DFT results

| compound | space group | case | theory | remark | result | observed |
|---|---|---|---|---|---|---|
| Hf3Te2 | I4/mmm | - | the Boltzmann equation for a metal (r2SCAN, scaled by Ziman's formula, with PBEsol's spin-orbit correction) | - | electrical resistivity due to phonon scattering at 77 K in the Ziman approximation, using r2SCAN with any correction for spin-orbit interaction 13.87 uOhm cm | - |
| M'-TaDyO4 | - | - | HSE06 hybrid DFT | - | phonon thermal conductivity in the direction of highest conductivity at 300 K from HSE06 Boltzmann transport calculations 7.68 W/mK | - |
| monoclinic Mo3Gd2O12 | - | - | HSE06, on the structure from r2SCAN | - | high-frequency dielectric constant (HSE06) 3.88 | - |
| tetragonal TlCd | #129 | - | r2SCAN+rVV10 | - | total magnetic moment per atom 0.00 μB/atom | - |
| Zr4Pd2O | Fd-3m | - | r2SCAN meta-GGA | - | intermediate principal plasma energy normalized to the largest 1; solar absorptivity of a planar surface 47 %; daylight transmittance at a film thickness of 10 nm 33 %; plasmonic figure of merit −ε′/ε″ at 633 nm 0.00; 633 nm reflectivity 50 %; reflectance difference between polarizations at 633 nm 0 points | - |
| monoclinic MoCrLaCaO6 | #7 | - | HSE06 hybrid DFT | - | calculated electronic band gap 1.49 eV | - |
| cubic Cu3Dy3Sb4 | #220 | (211) surface plane | r2SCAN meta-GGA | may be polar | surface formation energy 1.09 J m⁻² | - |
| orthorhombic CuZr2Ge4 | #63 | (111) surface plane | r2SCAN+rVV10 | - | surface formation energy 1.78 J m⁻² | - |
| monoclinic Pr4GeSbTe2 | #10 | - | r2SCAN+rVV10 | - | bulk modulus 61 GPa | - |
| AlSb | F-43m | - | HSEsol | without LO-TO splitting | top zone-centre optical mode 323 cm^-1 | highest zone-centre phonon = 319 cm⁻¹ (infrared reststrahlen reflectivity) |
| Ag2CrF8 | P-1 | - | HSE06 hybrid DFT | relaxed again to an a axis 16% longer than its try's, with a line 84% as strong at 556 cm⁻¹ | frequency ω of the mode with the highest IR intensity at the HSE06 level 531 cm^-1 | - |
| hexagonal FeSc6Te2 | #189 | - | r2SCAN meta-GGA | - | average volume per atom 22.0 A^3/atom | - |
| hexagonal Cd4CaO5 | #187 | temperature: 300 | Boltzmann equation in PET-MAD, on a structure that the potential relaxed and DFT didn't | - | MLIP-BTE ⟨κ_lat⟩ at 300 K 11.39 W/mK; lattice thermal conductivity (LTC) along the highest-LTC direction, MLFF-based BTE, 300 K 15.72 W/mK; LTC in the most thermally resistive direction at 300 K from the phonon Boltzmann equation with MLIP force constants 9.22 W/mK; highest-to-lowest directional ratio of lattice thermal conductivity κ_l at 300 K obtained by solving the BTE with a machine learning potential (MLP) 1.70; isotropic average of κ_l at 300 K in the absence of isotopic disorder (MLFF-based Boltzmann transport calculation) 11.70 W/mK; phonon ⟨Γ/ω⟩ at 300 K (MLIP, BTE) 2.70 % | - |
| tetragonal In2GeS | #122 | - | HSE06 hybrid DFT | - | phonon thermal conductivity in the direction of highest conductivity at 300 K from HSE06 Boltzmann transport calculations 7.55 W/mK | - |
| tetragonal Au2Nb3 | #139 | - | linear response in r2SCAN | - | electron-phonon coupling constant λ (r2SCAN) 0.49 | - |
| trigonal MnBaTeO6 | #163 | (10-13) surface plane | r2SCAN meta-GGA | - | surface formation energy 0.93 J m⁻² | - |
| tetragonal CdCuAgSiSe4 | #82 | temperature: 300 | Boltzmann equation in the hybrid HSE06 | - | average κ_L at 300 K (HSE06, BTE) 1.53 W/mK; min. principal κ_L (300 K, BTE, HSE06) 1.32 W/mK; max-to-min anisotropy ratio of the phonon thermal conductivity at 300 K from HSE06 BTE calculations 1.24; average phonon linewidth as a percentage of frequency at 300 K from a BTE calculation at the HSE06 level 4.05 %; coherence fraction κ_C/κ_L at 300 K (HSE06, BTE) 7.06 % | - |
| trigonal ordered HgTe0.8S0.2 | #156 | carriers: electrons | HSE06 with spin-orbit coupling where it matters, over all directions | - | electron effective mass m* 0.45 m_0 | - |
| orthorhombic Cd2Na3Cl7 | #36 | - | HSE06 hybrid DFT | - | calculated minimum vertical gap between the valence and conduction bands 4.56 eV | - |
| hexagonal GaInS3 | #169 | - | r2SCANh | - | average volume per atom 23.8 A^3/atom | - |
| rhombohedral Al2BiNdO6 | #146 | gap: G0W0 | the Bethe-Salpeter equation (on r2SCAN's bands) | - | E_b^BSE (lowest singlet exciton) 0.268 eV; first bright exciton energy above S_1 0.000 meV; splitting between the lowest singlet and the first non-dark singlet 0.000 meV; total oscillator strength of the first bright excitonic transition 0.83 per nm³; oscillator strength of the first bright exciton along its strongest polarization direction 2.5 per nm³ | - |
| tetragonal ZnLuAsO | #129 | - | r2SCAN meta-GGA | - | density ρ 8.30 g/cm^3; decomposition energy ΔE_d (compound minus competing phases) 20 meV per atom; cohesive energy E_c 4.84 eV atom⁻¹ | - |
| orthorhombic Ca2BiO6As | #36 | - | Boltzmann equation in r2SCAN+rVV10 | - | r2SCAN Boltzmann-transport lattice thermal conductivity anisotropy (highest/lowest direction) at 300 K 2.19; lattice contribution to the thermal conductivity along the least conducting axis at 300 K, calculated by solving the BTE with the r²SCAN functional 1.31 W/mK; mean fractional phonon linewidth ⟨Γ/ω⟩ at T = 300 K from vdW-corrected r²SCAN 2.9 %; κ_l,avg (300 K, phonon BTE, r2SCAN) 2.07 W/mK | - |
| chalcopyrite InAgS2 | #122 | - | G0W0@r2SCAN, with spin-orbit coupling where it matters, at 300 K | - | valence-band density of states mass from G₀W₀ 0.72 m_0 | - |
| KTaO3 | Pm-3m | - | HSE06 hybrid DFT | - | E_form -2.74 eV atom⁻¹ | formation enthalpy = -1408 kJ/mol, or -2.919 eV/atom (perovskite, powder, calorimetry) |
| Ba3V2O8 | R-3m | - | r2SCAN meta-GGA | - | density ρ 5.16 g/cm^3; decomposition energy ΔE_d (compound minus competing phases) -141 meV per atom; cohesive energy E_c 6.07 eV atom⁻¹ | density = 5.14 g/cm³ (hexagonal, 298 K) |
| monoclinic RuCsSe2 | #15 | - | r2SCAN meta-GGA | - | total magnetic moment per atom 0.00 μB/atom | - |
| cubic ZnTi3 | #221 | - | r2SCAN meta-GGA | - | maximum local magnetic moment 0.61 μ_B; J_s 0.00 T; modulus of the electron spin polarization P(E_F) 0.00 %; energy by which FM order is favored over the best competing order -14 meV per magnetic atom | - |
| triclinic Re2V13 | #2 | (212) surface plane | r2SCAN meta-GGA | - | vacuum work function 4.78 eV | - |
| orthorhombic Zn3Sr4Ge | #25 | - | r2SCAN meta-GGA | - | hyperbolic window width ΔE 0.00 eV; C* 4; L* 73.5; a* (redness/greenness) 4; CIELAB b* 2; minimum ħω_p over polarizations 1.27 eV | - |
| Mg2GeSiN4 | I-4 | - | r2SCAN meta-GGA | - | average volume per atom 11.1 A^3/atom | - |
| Sc2O2S | P63/mmc | wavelength: 589 | HSE06 with independent particles, at long wavelengths | - | n(0) (HSE06, IPA) 2.27; Δn(ω→0) (IPA on HSE06 bands) 0.032 | - |